Calculated properties

PET-MAD-S 1.6 (machine-learned potential) gives the Hf-Zr-Ga-Al compound Hf2ZrGa3Al6 (Fmmm) (under biaxial strain of +1.6% in the (001) plane) a mean atomic volume of 18 Å³/atom.

MACE-MPA-0 (machine-learned potential) predicts that AuCrO2 (gold chromium oxide) (Cmcm) has a mean atomic volume of 13 Å³/atom.

PET-MAD-S 1.6 (machine-learned potential) gives In2GaN3 (P-3m1) (at 10 GPa) a mean atomic volume of 11 Å³/atom.

r2SCAN gives the Ta-Mo compound TaMo (C2/m) a mean atomic volume of 17 Å³/atom.

HSE06 predicts that B2 TiRu (-4.5% uniaxial deformation along [111]) has a mean atomic volume of 14 Å³/atom. Experimentally, unstrained TiRu (Pm-3m) has a volume of 14.42 Å³/atom (diffraction).

PET-MAD-S 1.6 (machine-learned potential) predicts that In5AlP4As2 (P3m1) (+1.6% biaxial strain in the (0001) plane) has a mean atomic volume of 26 Å³/atom.

SevenNet-0 (machine-learned potential) gives NbSe2 (P42/mnm) (at 2.5 GPa) a mean atomic volume of 24 Å³/atom. As measured, NbSe2 (P-6m2) at ambient pressure has a volume of 22.24 Å³/atom (diffraction).

r²SCAN+rVV10+SOC predicts that Mg2Pb2SnS5 (magnesium lead tin sulfide) (R3m) (+1.2% uniaxial deformation along [0001]) has a mean atomic volume of 22 Å³/atom.

r2SCAN predicts that NdRuAsO (P4/nmm) (remark: doubtful: the cell isn't fully relaxed) has a mean atomic volume of 18 Å³/atom.

r²SCAN+rVV10 predicts that the Ru-Ni-Al compound RuNi4Al5 (P4/mmm) has a mean atomic volume of 12 Å³/atom.

LDA predicts that Ti2WC2Si (P-6m2) has a mean atomic volume of 12 Å³/atom.

PET-OMat-S (machine-learned potential) gives Nb3Pd (Cmmm) a mean atomic volume of 17 Å³/atom.

PBEsol gives NbTaMo4 (Cmmm) a mean atomic volume of 16 Å³/atom.

HSE06 predicts that the Mg-Y-Al compound Mg3Y4Al (P4/mmm) has a mean atomic volume of 27 Å³/atom.

HSE06 predicts that the Zr-Fe-Zn compound Zr2FeZn (P4/mmm) has a mean atomic volume of 18 Å³/atom.

HSE06 predicts that the Ta-Co-Al compound Ta2CoAl3 (R-3m) (7.5 GPa) has a mean atomic volume of 14 Å³/atom.

r2SCAN gives AgCuSi (silver copper silicide) (P-6m2) a mean atomic volume of 15 Å³/atom.

r²SCAN+SOC predicts that W3TiSi8 (P4/mmm) has a mean atomic volume of 14 Å³/atom.

PBEsol gives In3P2Sb (Cm) a mean atomic volume of 28 Å³/atom.

HSE06 gives Nb5Ga (P2/m) (+0.75% uniaxial strain along [100]) a mean atomic volume of 17 Å³/atom.

WC predicts that the Nb-Rh-Pd compound NbRh2Pd (P4/mmm) has a mean atomic volume of 15 Å³/atom.

HISS predicts that Zn3MoN4 (zinc molybdenum nitride) (Pmn2_1) has a mean atomic volume of 12 Å³/atom. Experimentally, Zn3MoN4 (Pmn21) has a volume of 12.33 Å³/atom (295 K, diffraction).

r²SCAN+D3(BJ) predicts that the Ca-Sc-Zn compound CaScZn4 (Pmmm) (under biaxial strain of -2% in the (001) plane) has a mean atomic volume of 18 Å³/atom.

rev-vdW-DF2 predicts that SiP (R3m) (+1% uniaxial strain along [1-100]) has a mean atomic volume of 21 Å³/atom. In the lab, unstrained SiP (Cmc21) shows a volume of 20.64 Å³/atom (293 K, diffraction).

rVV10 gives AsSbOS2 (P4/nmm) a mean atomic volume of 20 Å³/atom.

r²SCAN+D3(BJ) predicts that Sc6In3PN2 (C2/m) has a mean atomic volume of 18 Å³/atom.

r2SCAN predicts that Pb3Mg3Se5Te (P3m1) has a mean atomic volume of 33 Å³/atom.

r2SCAN predicts that MoSnO4 (molybdenum tin oxide) (P2_13) has a mean atomic volume of 16 Å³/atom.

MACE-MPA-0 (machine-learned potential) predicts that YbPdAu4 (F-43m) has a mean atomic volume of 20 Å³/atom.

r²SCAN+D4 predicts that MgZn4SSe4 (I-4m2) (+2% uniaxial strain along [001]) has a mean atomic volume of 23 Å³/atom.

LDA gives Cd2GeSiBi4 (I-4) (3 GPa) a mean atomic volume of 31 Å³/atom.

OFR2 predicts that the Hf-Ni-Cu compound HfNi2Cu (P4/mmm) has a mean atomic volume of 13 Å³/atom.